Calculations on Ta2Co (I4/mcm, #140) (+1% biaxial strain in the (110) plane) with DFT-PBEsol yield a lowest optical phonon at the zone centre (negative if imaginary) of 99.45 cm⁻¹.
Calculations on hexagonal ZnSe (+3% uniaxial strain along [1-100], other dimensions held) with DFT-PBEsol yield a calculated band gap of 1.13 eV. Measurements on unstrained ZnSe (wurtzite, P63mc) find a band gap of 2.8 eV (0 K, direct).
With optB88-vdW, we obtain for BaTa2O6 (Pbam) (remark: doubtful: it includes the strain energy of another functional's geometry) an energy of formation of -3.33 eV per atom.
Calculations on RbKZrF6 (P312, #149) with DFT (r2SCAN) yield a mean electron mass of 0.89 electron masses.
Calculations on InAl2P2As (P3m1) with PET-MAD-S 1.6 (machine-learned potential) yield an energy of formation of -0.55 eV per atom.
Calculations on In4As2NP (Cm, #8) with DFT-PBEsol yield a longitudinal speed of sound in a polycrystal of 4.216 km/s, a transverse speed of sound in a polycrystal of 2.128 km/s and an elastic Debye temperature of 246.9 K.
With r2SCAN+D3(BJ), we obtain for MgZnPb2Br8 (C2/m, #12) (-1.5% uniaxial strain along [010]) a lowest optical phonon at the zone centre (negative if imaginary) of 29.73 cm⁻¹.
With SevenNet-0 (machine-learned potential), we obtain for Ag3TeF (R3, #146) an elastic constant C44 of 5.27 GPa, a Poisson's ratio (Hill average) of 0.410, a longitudinal speed of sound in a polycrystal of 1.802 km/s, a transverse speed of sound in a polycrystal of 0.705 km/s and an elastic Debye temperature of 84.72 K.
Calculations on In5GaAs2P2Sb2 (C2, #5) with N12 yield a volume of 28.0 Å³ per atom.
With DFT-PBEsol, we obtain for V4CuZn (P4/mmm, #123) (remark: without LO-TO splitting) a top optical phonon of 300 cm⁻¹.
With DFT (r2SCAN), we obtain for La3SbBiAs (C2/c, #15) a shortest distance from Bi to its first shell of neighbours of 3.252 Å and a longest distance from Bi to its first shell of neighbours of 3.352 Å.
With DFT (LDA), we obtain for TaNb3Pt (Cmmm, #65) (remark: doubtful: it includes the strain energy of another functional's geometry) an energy of formation of -0.21 eV per atom.
With WC, we obtain for AgCuCdSiSe4 (I-4, #82) (+2.4% uniaxial strain along [110]) a calculated smallest direct gap of 0.230 eV.
With TPSS, we obtain for ScAlN2 (R3m, #160) (at 12 GPa) a volume of 11.8 Å³ per atom.
With AM05, we obtain for 8H-ZnS (+0.8% biaxial strain in the (11-20) plane) a calculated band gap of 2.06 eV. In the lab, unstrained ZnS (8H, P63mc) shows a band gap of 3.83 eV.
With hybrid DFT (HSE06), we obtain for YCuOTe (P4/nmm, #129) a calculated smallest direct gap of 2.765 eV.
Calculations on Cu3In2GaO6 (C2/m, #12) with PET-OMat-S (machine-learned potential) yield a lowest optical phonon at the zone centre (negative if imaginary) of 71.35 cm⁻¹, a mean lattice thermal conductivity at 300 K of 11.87 W/(m K) and a mean lattice thermal conductivity at 300 K with a single isotope of each element of 11.93 W/(m K).
With r2SCAN+rVV10, we obtain for SnSi2P3 (P1, #1) a mean distance from Si to its 3 nearest neighbours of 2.264 Å.
Calculations on Cu2SiTe2S (Cm, #8) with DFT-PBEsol yield a volume of 22.3 Å³ per atom.
Calculations on Ti5Ta (P-62m, #189) with DFT-PBEsol yield a density of states within about 0.2 eV of the Fermi level of 1.496 states/eV per atom.
With PBEsol+DMFT, we obtain for Ti6O (P-31m) (-2% uniaxial strain along [11-20]) a largest lasting moment of a d shell in the paramagnet of 0.142 μB, a largest instantaneous moment of a d shell of 1.650 μB and a mass enhancement of the quasiparticles of 1.246.
Calculations on InAlO3 (R3m) (+1% uniaxial strain along [11-20]) with hybrid DFT (HSE06) yield a calculated band gap of 3.86 eV.
Calculations on BeCuSn2As4 (I-42m) with DFT (r2SCAN) yield an energy of formation of -0.12 eV per atom.
Calculations on LaVO4 (I4_1/a, #88) (started as I41/a) with DFT (r2SCAN) (remark: without LO-TO splitting) yield a top optical phonon of 850 cm⁻¹. Measurements on LaVO4 (P21/c) find a highest zone-centre phonon of 882 cm⁻¹ (single crystal, polarized Raman).
Calculations on MgSc2SnO6 (R3, #146) (at 4 GPa) with DD-r2SCANH yield a calculated band gap of 6.93 eV.
Calculations on TaAg2Al3 (P4mm, #99) with DFT-PBEsol yield a calculated band gap of 0.00 eV.
With r2SCAN+D3(BJ), we obtain for cinnabar (HgS) (-0.75% uniaxial strain along [0001]) a mean transverse strain of 0.257 %.
Calculations on Hf5Cu (P4/mmm) with DFT (LDA) (remark: doubtful: it includes the strain energy of another functional's geometry) yield an energy of formation of -0.01 eV per atom.
Calculations on Sr3Sc2Au2O5Se2 (I4/mmm, #139) with DFT (r2SCAN) yield a hole mass (harmonic mean over directions) of 0.791 m_e.
Calculations on BaMgPt2O6 (Amm2) with MACE-MPA-0 (machine-learned potential) yield an energy of formation of -1.43 eV per atom.
Calculations on AgB (I4/mmm, #139) with hybrid DFT (HSE06) (remark: without LO-TO splitting) yield a top optical phonon of 1003 cm⁻¹.
With DFT (r2SCAN), we obtain for Ti3AuN (P6_3/mmc, #194) a density of states within about 0.2 eV of the Fermi level of 0.800 states/eV per atom.